First-principles data

[MACE-MPA-0 (machine-learned potential)] PdSn (space group Pnma), +1% biaxial strain in the (010) plane: atomic volume = 20.0 A^3/atom; vs expt.: unstrained PdSn (Pnma): volume 18.74 Å³/atom (diffraction)
[LDA] Ti2InN MAX phase, uniaxially strained by +3% along [0001]: atomic volume = 13.8 A^3/atom
[PBEsol] tetragonal CaPbZr2O6 (space group I-42m): atomic volume = 13.4 A^3/atom
[PBE] Ge2Si5 (space group R3m): atomic volume = 21.3 A^3/atom
[LAK] trigonal zinc germanium nitride (space group P3m1), (0001)-plane biaxial strain: +2.25%: atomic volume = 12.5 A^3/atom; vs expt.: unstrained ZnGeN2 (Pna21): volume 11.40 Å³/atom (diffraction)
[PBEsol] monoclinic Pb4Cd4S7Se (space group Cm), uniaxially strained by -1.2% along [001]: atomic volume = 28.1 A^3/atom
[PBEsol] hexagonal AuZn (space group P6_3/mmc): atomic volume = 18.1 A^3/atom; vs expt.: AuZn (Pm-3m): volume 16.23 Å³/atom (diffraction)
[Stillinger-Weber (force field)] rhombohedral ordered HgSe0.5Te0.5 (space group R3m), (10-10)-plane biaxial strain: +3%: atomic volume = 31.7 A^3/atom
[PBE] monoclinic ZrSnS2Se2 (space group C2), uniaxially strained by -1.5% along [010]: atomic volume = 33.2 A^3/atom
[PBEsol] rhombohedral Co2Ni3Si10 (space group R-3m), (0001)-plane biaxial strain: +1.6%: atomic volume = 13.0 A^3/atom
[PBE] HfZrTi2Re8 (space group P3m1): atomic volume = 16.9 A^3/atom
[PBE+D3(BJ)] trigonal Be2SbI (space group P3m1): atomic volume = 24.1 A^3/atom
[PET-OMat-S+D3(BJ) (machine-learned potential)] Ta2O5 (space group Cmmm), -1% biaxial strain in the (001) plane: atomic volume = 13.7 A^3/atom; vs expt.: unstrained Ta2O5 (Pmmm): volume 12.73 Å³/atom (diffraction)
[PET-OMat-S (machine-learned potential)] cubic NiIn3 (space group Pm-3m): atomic volume = 20.9 A^3/atom
[GFN1-xTB (tight binding)] rhombohedral CoNiSi4 (space group R-3m), (10-10)-plane biaxial strain: +2%: atomic volume = 14.5 A^3/atom
[PET-OMAD-S (machine-learned potential)] RuCo2Ni2Si10 (space group R3m), at 4.5 GPa: atomic volume = 12.8 A^3/atom